First-principles data

- tetragonal AlHg2LiSe4 [I-4]: r2SCAN Hill shear modulus 16.63 GPa, Young's modulus (Voigt–Reuss–Hill average) 44.32 GPa, single-crystal elastic constant C11 58.03 GPa, single-crystal elastic constant C12 38.94 GPa, single-crystal elastic constant C13 36.63 GPa
- monoclinic RuSe4 [C2/m]: LDA V/N 20 Å^3/atom
- monoclinic W2TaHfC4 [C2/m], (001) biaxial strain, ε = +0.8%: PBEsol V/N 11 Å^3/atom
- tetragonal Pb4Se3Te [P4mm]: HLE17 CBM effective mass 0.21 m0
- trigonal Co8W3Ti [P3m1], constrained to the TiNb3Co8 lattice: PBEsol mean nearest-neighbour (NN) spacing 2.454 Å, average of the 16 shortest interatomic distances from the W site 2.772 Å
- trigonal PbSrTeO6 [P312]: r2SCAN θD from the mean sound velocity 344.2 K
- cubic Zr2Y2S7 [Fd-3m]: PBEsol lowest ω_opt(Γ) (< 0 if imaginary) -78.69 cm-1
- triclinic C9H6AuClN3PS3 [P-1], at a pressure of 6 GPa: r2SCAN+D3(BJ) (remark: doubtful: the cell isn't fully relaxed) directionally averaged hole effective mass (harmonic mean) 1.328 m0
- β1-AlCu3, under biaxial strain of +1.5% in the (110) plane, other dimensions fixed: r2SCAN+D3(BJ) DOS near EF (about ±0.2 eV) 0.259 states/eV per atom, ⟨vF⟩ 12.20 10⁵ m/s
- trigonal W2CrTa3C3 [P3m1]: MACE-MPA-0 (machine-learned potential) Hill shear modulus 117.8 GPa, Young's modulus (Voigt–Reuss–Hill average) 310.7 GPa, single-crystal elastic constant C11 470.5 GPa, single-crystal elastic constant C12 190.9 GPa, single-crystal elastic constant C13 188.1 GPa, single-crystal elastic constant C33 496.7 GPa
- rock-salt RbH [Fm-3m]: r2SCAN+rVV10 bulk modulus B 13 GPa [lab value: bulk modulus 10 GPa (powder, high-pressure X-ray diffraction)]
- orthorhombic NiIr3Si2 [Ibam]: r2SCAN-L (remark: doubtful: it includes the strain energy of another functional's geometry) E_f -0.5 eV per atom
- Ag2AlInO4 [P2/m]: r2SCAN CBM effective mass 0.39 m0
- tetragonal TaZrK2N6 [P4/mmm], P4/mmm configuration, 67% heteroatomic pairs: HSEsol (remark: doubtful: it includes the strain energy of another functional's geometry) ΔE vs. Fm-3m order 11.88 meV atom⁻¹
- rutile MgF2 [P42/mnm], +1% biaxial strain in the (110) plane: r2SCAN V/N 11 Å^3/atom [lab value: unstrained MgF2 (P42/mnm): volume 10.88 Å³/atom (diffraction)]
- tetragonal InN [P4_2/mnm], (001) biaxial strain, ε = -1%: PBEsol elastic strain energy 1.851 meV atom⁻¹, avg. in-plane stress (+ = tension) -1.588 GPa
- 1T-ZrTe2, +1% uniaxial strain parallel to [11-20]: HSE06+D3(BJ) DOS near EF (about ±0.2 eV) 0.124 states/eV per atom
- orthorhombic In2Co [Fddd], -1.5% uniaxial strain parallel to [001]: HISS calculated band gap 0.0 eV
- hexagonal SnAgU [P6_3/mmc]: PBEsol+SOC DOS near EF (about ±0.2 eV) 1.653 states/eV per atom, largest on-site spin moment 2.290 μB, max. abs. orbital moment on a single atom 1.460 μB
- tetragonal Hg3Cd2Se5 [I-4m2]: r2SCAN V/N 29 Å^3/atom
- ferberite (WFeO4), (001) biaxial strain, ε = +2.25%: r2SCAN+SOC DOS near EF (about ±0.4 eV) 0.388 states/eV per atom, largest on-site spin moment 3.701 μB, max. abs. orbital moment on a single atom 0.073 μB [lab value: WFeO4 (P2/c): ordered moment 4.75 μB (for Fe, at 30 K, by neutron diffraction, on a powder)]
- HgCdS2 [R3m]: r2SCAN directionally averaged hole effective mass (harmonic mean) 0.178 m0
- rhombohedral Sn7SSe5Te [R3m]: PET-OMAD-S (machine-learned potential) Hill shear modulus 23.35 GPa, Young's modulus (Voigt–Reuss–Hill average) 61.26 GPa, single-crystal elastic constant C11 85.13 GPa, single-crystal elastic constant C12 31.27 GPa, single-crystal elastic constant C13 46.62 GPa, single-crystal elastic constant C33 67.99 GPa
- orthorhombic Sn2IrLa [Cmcm], constrained to the LaIrGa2 lattice: HISS DOS near EF (about ±0.2 eV) 0.311 states/eV per atom
- rhombohedral Al2Ga3InN6 [R3]: HSE06@PBE calculated band gap 3.2 eV
- Ag2ZnSiSe2Te2 [C2], +2% uniaxial strain along [100], other dimensions held: HSE06 calculated band gap 1.2 eV
- laitakarite (Bi4Se3) [R-3m], +1.2% uniaxial strain along [11-20]: PET-MAD-S 1.6+D3(BJ) (machine-learned potential) V/N 31 Å^3/atom [lab value: unstrained Bi4Se3 (R-3m): volume 30.08 Å³/atom (diffraction)]
- trigonal Al2Co3Si [P-3m1]: PET-OMat-S (machine-learned potential) V/N 11 Å^3/atom
- hexagonal W3TaTe8 [P-6m2]: rev-vdW-DF2 (remark: doubtful) DOS near EF (about ±0.4 eV) 0.321 states/eV per atom
- tetragonal Pd3IrFe4 [P4/mmm]: PET-OMat-S (machine-learned potential) Hill shear modulus 79.01 GPa, Young's modulus (Voigt–Reuss–Hill average) 200.2 GPa, single-crystal elastic constant C11 273.1 GPa, single-crystal elastic constant C12 30.70 GPa, single-crystal elastic constant C13 113.8 GPa, single-crystal elastic constant C33 229.7 GPa
- orthorhombic AlOBr [Pmmn]: r2SCAN+D3(BJ) directionally averaged hole effective mass (harmonic mean) 1.096 m0, Hill shear modulus 35.09 GPa, Young's modulus (Voigt–Reuss–Hill average) 85.89 GPa, Hill-averaged Poisson ratio 0.224
- tetragonal Au [I4/mmm]: PBEsol DOS near EF (about ±0.2 eV) 0.284 states/eV per atom, ⟨vF⟩ 13.71 10⁵ m/s, single-crystal elastic constant C11 159.5 GPa, single-crystal elastic constant C12 164.9 GPa, single-crystal elastic constant C13 163.6 GPa, single-crystal elastic constant C33 237.6 GPa